Calculated properties

## CoGaSn (F4̄3m, No. 216)
N12 results
electronic density of states near the Fermi level (within about 0.2 eV): 0.639 states/eV per atom
mean Fermi velocity ⟨v_F⟩: 6.327 10⁵ m/s

## NaBeAs (P6̄m2, No. 187)
DFT-r2SCAN results
a-axis lattice constant: 3.802 Å
unit cell dimension c: 4.558 Å
density: 3.112 g cm⁻³
average distance from each atom to its closest neighbor: 2.518 Å
measured: NaBeAs (Ni2In type, P63/mmc): density = 3.16 g/cm³ (directly measured density)

## scheelite-type yttrium vanadate (I4₁/a, No. 88), uniaxial strain ε = -2% along [001]
DFT-PBEsol results
mean atomic volume: 11.5 Å³/atom
measured: unstrained YVO4 (I41/amd): volume = 13.28 Å³/atom (diffraction)

## Pt₃NbSe₂Te₆ (P3m1, No. 156)
r2SCAN-L results
calculated band gap: 0.00 eV

## Ag₃In₂GaTe₆ (C2, No. 5)
r2SCAN+D3(BJ)-ATM results
mixing energy relative to AgGaTe₂ and AgInTe₂ in the P4̄m2 structure: -1.063 meV atom⁻¹

## Cu₂GeS₂Se (Imm2, No. 44), (001) biaxial strain, ε_∥ = +1%, ε_⊥ = 0
DFT-r2SCAN results
lowest Γ-point phonon frequency excluding acoustic modes (imaginary reported as negative): 68.87 1/cm

## CaPdAlGe (R3m, No. 160)
DFT-PBEsol results
incompressibility: 69 GPa

## CsRb₂GaF₆ (P1̄, No. 2)
DFT-r2SCAN results
ΔH_f: -3.02 eV per atom

## CrGa (Cmcm, No. 63)
HSE12s results
remark: doubtful: it relaxed to a cell whose proportions differ from the given one's by over 8%
mean atomic volume: 17.0 Å³/atom
measured: CrGa (R-3m): volume = 13.78 Å³/atom (diffraction)

## Cs₂KRbAu₂P₂ (Pm, No. 6), at 4 GPa
DFT-PBEsol results
remark: without LO-TO splitting
highest optical phonon frequency at Γ: 338 1/cm

## CuAu-ordered InGaP₂, periodic 1/1 multilayer
GFN1-xTB (tight binding) results
mean atomic volume: 24.1 Å³/atom

## Cd₂Al (Cmmm, No. 65)
vdW-DF-C09 results
mean atomic volume: 19.8 Å³/atom

## NaRhTe2 (R-3m)
TM results
ΔH_f: -0.57 eV per atom

## BaSrO4 (Cmmm), -0.5% biaxial strain in the (100) plane
DFT-r2SCAN results
calculated minimum direct band gap: 3.052 eV

## YLuH₄ (P4/mmm, No. 123), periodic 1/1 multilayer
AM05 results
electronic density of states near the Fermi level (within about 0.4 eV): 0.214 states/eV per atom

## MnPtNi₄ (P2/m, No. 10)
DFT (LDA) results
magnetic moment per atom: 0.97 μB per atom

## beta-molybdenum monoboride
r2SCAN-L results
electronic density of states near the Fermi level (within about 0.2 eV): 0.455 states/eV per atom
mean Fermi velocity ⟨v_F⟩: 5.705 10⁵ m/s

## Ag₂HgSnS₃Se (Cm, No. 8)
GW (G0W0@HSE06) results
calculated minimum direct band gap: 0.920 eV

## Ca₄Cu (Pm3̄m, No. 221)
DFT-HSE06 results
incompressibility: 21 GPa

## Au₃Zn (I4/mmm, No. 139)
PET-OMAD-S (machine-learned potential) results
ΔH_f: -0.14 eV per atom

## Mg₆NPSb₂ (Fm3̄m, No. 225), at the lattice parameters of Mg₆NPBi₂
AM05 results
calculated band gap: 0.66 eV

## Ca₂Pb₃O₈ (C2/m, No. 12), at 5 GPa
DFT-PBEsol results
remark: without LO-TO splitting
highest optical phonon frequency at Γ: 567 1/cm

## Y3LuCo4 (Cm)
SevenNet-l3i5 (machine-learned potential) results
mean atomic volume: 19.7 Å³/atom

## aluminum trihydride (AlH₃) (Immm, No. 71)
HSE06+D3(BJ) results
calculated band gap: 3.24 eV
measured: AlH3 (R-3c): optical gap = 3.72 eV (powder, UV-vis diffuse reflectance absorption edge)